compound & symmetry & system & theory & remark & result & expt. \\
\hline
monoclinic Br$_4$InNa$_2$Tl & P2/m & - & r2SCAN & - & total (electronic + ionic) dielectric constant 14.4 & - \\
LaAuO2 & R-3m & +1.5% biaxial strain in the (0001) plane, other dimensions held & PBEsol & without LO-TO splitting & maximum zone-center phonon frequency (no LO-TO splitting) 625 cm-1 & - \\
tetragonal ordered In$_{0.8}$Al$_{0.2}$P & I$\bar{4}$ & - & HSE06 & - & calculated E$_g$ (direct) 1.869 eV & In0.8Al0.2P (P63mc): band gap = 1.8 eV (nanostructure, 300 K, broad cathodoluminescence peak assigned to the shell) \\
tetrataenite (FeNi) & - & +1.5% biaxial strain in the (110) plane & EAM (force field) & - & min. optical phonon freq. at Γ (imag. as negative) 288.7 cm-1 & - \\
tetragonal Re$_3$Ti$_5$ & P4/mmm & - & r2SCAN & - & cell volume per atom 15.7 Å³ per atom & - \\
monoclinic GeI$_2$SeSr$_4$ & P2/m & on the lattice of Sr4GeTeI2 & PET-OMat-S (machine-learned potential) & - & min. optical phonon freq. at Γ (imag. as negative) 30.04 cm-1 & - \\
cubic Cs$_2$F$_6$RbSc & Fm$\bar{3}$m & - & r2SCAN & - & min. optical phonon freq. at Γ (imag. as negative) -42.19 cm-1; average high-frequency dielectric constant 2.202; direction-averaged n(0) 1.484; birefringence Δn (n$_e$ − n$_o$) 0.000 & - \\
cubic BCRh$_6$Y$_2$ & Fm$\bar{3}$m & - & MS1 & - & formation enthalpy -0.62 eV per atom & - \\
trigonal Al$_5$Ru & P$\bar{3}$m1 & - & OFR2 & - & average DOS within approximately ±0.2 eV of the Fermi level 0.459 states/eV per atom & - \\
tetragonal Pb$_4$PdPt & P4/mmm & - & HSE06 & - & bulk elastic modulus 73 GPa & - \\
hexagonal AsHfPTi & P6$_3$mc & - & PET-OMat-S (machine-learned potential) & - & cell volume per atom 17.6 Å³ per atom & - \\
RhCu5 & Cmmm & - & HSE12s & - & min. optical phonon freq. at Γ (imag. as negative) 138.7 cm-1 & - \\